Calculated properties

Calculations on the point defect Hᵢ⁰ in germanium nitride (Ge₃N₄) [P31c] (N-rich environment, 28 atoms per supercell) with PET-OMat-S (machine-learned potential) yield a ΔEf of 0.27 eV.
With PBE, we obtain for a (0001) slab of alpha-quartz-type beryllium fluoride (t_film = 7.0 Å) a calculated bandgap energy of 6.99 eV.
Calculations on a (112̄0) slab of TaVC [P3m1] (t_film = 7.6 Å) with PW91 yield a density of electronic states g(E) within roughly 0.2 eV on either side of the Fermi level of 0.793 states/eV per atom.
Calculations on TiVNb₂O₈ [C222] with PBEsol yield an average bond length from Ti to its 6 closest atoms of 1.975 Å.
With PBE, we obtain for the (11-20) surface of Al2NP [P3m1] (3.5 Å film) an electron affinity of 3.07 eV.
With PBE+D3(BJ), we obtain for Hf₃ZrSe₄Te₄ [Cm] a lattice parameter a of 26.44 Å, a b lattice parameter of 3.789 Å, a c-axis length of 6.576 Å, a D_calc of 7.555 g/cc, an average nearest-neighbor distance of 2.734 Å and an interaxial angle β in the conventional cell of 104.2 degrees.
With PBE+D3, we obtain for a (1 0 0) slab of CuBiOTe [P4/nmm] (t_film = 4.0 Å) a WF of 3.77 eV.
Calculations on B2 MgAu [Pm3̄m] with PBE yield a density of electronic states g(E) within roughly 0.2 eV on either side of the Fermi level of 0.272 states/eV per atom and an average electron speed at the Fermi level of 13.05 10⁵ m/s.
Calculations on ε-molybdenum trioxide with PBE0 yield a calculated max. energy gap near EF of 4.038 eV and a calculated HOMO-LUMO energy gap ΔEHL of 4.038 eV. As measured, MoO3 (orthorhombic alpha-MoO3, Pnma) has a band gap of 3.2 eV.
Calculations on a (112̄0) slab of LiCrPBr [P3m1] (t_film = 5.3 Å) with PBE (remark: doubtful: it includes the strain energy of another functional's geometry) yield a surface energy σ of 0.59 J/m².
With LDA, we obtain for a (112̄0) slab of GaBP₂ [R3m] (t_film = 7.1 Å) an electron affinity of 4.84 eV.
With PBEsol, we obtain for a 2D sheet of BaBiS₂F an IP of 5.31 eV.
Calculations on a (0001) slab of Ti₃Se₄ [P6₃/m] (t_film = 7.1 Å) with PBE yield a WF of 4.61 eV.
Calculations on a neutral O vacancy (6-fold site) in tetragonal SrTiO3 [I4/mcm] (40-atom cell) with PBEsol yield a mean radial shift ⟨Δr⟩ of the defect's first neighbours (negative if inward) of 0.142 Å and a maximum change in position of a host atom of 0.170 Å.
Calculations on a neutral Ga vacancy (next to 4 P) in Ga3P2As [I-4m2] (30-atom cell) with PBE (remark: doubtful) yield a cell spin magnetic moment of 1.011 μB.
With optB88-vdW, we obtain for Nb₂WMoS₈ [Pmm2] a density of electronic states g(E) within roughly 0.4 eV on either side of the Fermi level of 0.387 states/eV per atom.
With PET-OMat-S (machine-learned potential), we obtain for the point defect Zn_In in indium antimonide (InSb) [P3m1] (1 of 18 replaced) a substitution energy E_sub of 0.26 eV.
With r2SCAN+D3(BJ), we obtain for the point defect Se_As (site 5 of 6) in GaB₅As₆ [Cm] (1 of 18 replaced) a substitution energy E_sub of 1.68 eV.
With HSE06@PBE, we obtain for a (100) film of ZrO2 (about 9 Å thick, with Hf for the outermost Zr) a calculated bandgap energy of 5.03 eV.
With PBEsol, we obtain for a 2D sheet of silicon phosphide (SiP) an IP of 5.75 eV.
With PET-OMat-S (machine-learned potential), we obtain for ZrMoCN [P3m1] (remark: without LO-TO splitting) a highest-frequency Γ mode without LO–TO splitting of 705 cm^-1.
With PET-MAD-S 1.6 (machine-learned potential), we obtain for the point defect F_N (site 2 of 4) in TiMo₇N₈ [P3m1] (1 of 16 replaced) a substitution energy E_sub of -0.47 eV.
Calculations on a 2D sheet of 1T-platinum diselenide (2-layer) with PBE yield an electron affinity of 4.45 eV.
With LDA, we obtain for boron nitride (BN) [P6̄m2] a cell volume per atom of 8.7 A^3/atom. Measurements on BN (F-43m) find a volume of 5.91 Å³/atom (diffraction).